GGA-PBE gives Li2PdGa (F-43m) a formation enthalpy of -0.54 eV per atom.
r²SCAN gives L12 Co3V a formation enthalpy of -0.04 eV per atom.
r²SCAN gives CoBa2SbO6 (I4/mmm) a density of 6.84 g/cm^3, an E_hull (compound itself excluded from the hull) of 21 meV/atom and an atomisation energy per atom of 5.04 eV per atom.
r²SCAN predicts that Al6Ga2Fe4Gd (Immm) has a density of 5.96 g/cm^3, an atomisation energy per atom of 4.18 eV per atom and a N(EF) of 0.501 per eV per atom.
r²SCAN gives Ce2MnN3 (Immm) a density of 7.60 g/cm^3, an E_hull (compound itself excluded from the hull) of -108 meV/atom, an atomisation energy per atom of 5.74 eV per atom and a N(EF) of 0.70 per eV per atom.
HSE gives Tl3KF6 (R3) a net spin moment of 0.00 μ_B/atom.
r²SCAN gives AgLi3O2 (Ibam) a density of 4.26 g/cm^3, an E_hull (compound itself excluded from the hull) of 86 meV/atom and an atomisation energy per atom of 3.68 eV per atom.
r²SCAN+U predicts that Fe2SiO5 (I4_1/amd) has a maximum altermagnetic spin splitting of 0.55 eV, a mean altermagnetic spin-splitting energy ⟨ΔE⟩ of 0.096 eV and a stabilization energy of the best altermagnetic state over the best non-altermagnetic state of 14.6 meV per magnetic atom.
r²SCAN+U predicts that Ca2LaFe3O8 (Pmc21) has a density of 4.94 g/cm^3 and an E_hull (compound itself excluded from the hull) of -3 meV/atom.
r²SCAN gives fcc RhH a maximum atomic magnetic moment μ_max of 0.63 μ_B, a volume magnetization μ0M of 0.52 T, an abs(P(EF)) of 43 % and a lowest energy among non-FM spin configurations, referenced to FM of 35 meV per magnetic atom.
As measured, FeNaO2 (R-3m) has a saturation moment per atom of 1.25 μB (in a saturating field, pulsed-field magnetization to 25 T). HSE gives FeNaO2 (Pna2_1) a net spin moment of 0.00 μ_B/atom.
GGA-PBE gives ScBaCsTe3 (Cmcm) a net spin moment of 0.00 μ_B/atom.
r²SCAN predicts that FeZrH6 (F-43m) has a computed min. direct gap of 2.43 eV.
GGA-PBE predicts that Cs3KAu4 (Pm-3m) has a computed min. direct gap of 1.69 eV.
r²SCAN+rVV10 predicts that RbCdGeAs2 (P-1) has a net spin moment of 0.00 μ_B/atom.
rev-vdW-DF2 predicts that ScTaC (P3m1) has a volume of 15.0 Å³/atom.
As measured, BeLi2F4 (R-3) has a formation enthalpy of -543.4 kcal/mol (298 K). r²SCAN+rVV10 gives BeLi2F4 (Fd-3m) a formation enthalpy of -3.36 eV per atom.
GGA-PBE gives Co3FeP4 (Pmc2_1) a density of 6.48 g/cm^3, an E_hull (compound itself excluded from the hull) of -7 meV/atom, an atomisation energy per atom of 4.86 eV per atom and a N(EF) of 0.43 per eV per atom.
r²SCAN+U predicts that VTeCl6 (P-31m) has a maximum atomic magnetic moment μ_max of 2.46 μ_B, a volume magnetization μ0M of 0.00 T and a lowest energy among non-FM spin configurations, referenced to FM of -4 meV per magnetic atom.
r²SCAN gives TlCrICl2 (P4mm) a formation enthalpy of -1.09 eV per atom.
rev-vdW-DF2 gives Pb5S4I2 (R-3m) a net spin moment of 0.00 μ_B/atom.
r²SCAN+U predicts that Cs5Co2F12 (P4/m) has a volume of 20.0 Å³/atom.
GGA-PBE gives LaNaB8 (Cmmm) a density of 3.83 g/cm^3, an atomisation energy per atom of 5.82 eV per atom and a N(EF) of 0.11 per eV per atom.
r²SCAN gives Zn2MnCr3O8 (C2) a density of 5.38 g/cm^3 and an atomisation energy per atom of 5.01 eV per atom.
HSE predicts that PbTeBr6 (R-3) has a computed min. direct gap of 2.03 eV.
r²SCAN gives IrCoSr2O6 (I4/m) a volume of 12.0 Å³/atom.
r²SCAN+rVV10 predicts that FeNaS2 (R-3m) has a net spin moment of 0.00 μ_B/atom.
PBEsol, at the ground state's structure predicts that LuLaO3 (R3c) has an estimated depth of the Ce³⁺ 5d level below the conduction band edge of 0.32 eV.
r²SCAN gives B2 PdBe (Pm-3m) a net spin moment of 0.00 μ_B/atom.
HSE predicts that NaBe2BO3F2 (P321) has a computed min. direct gap of 7.23 eV.
rev-vdW-DF2 gives SiF4 (I-42m) a net spin moment of 0.00 μ_B/atom.
r²SCAN+rVV10 predicts that Tl4(SeO3)(SeO4) (Cm) has a net spin moment of 0.00 μ_B/atom.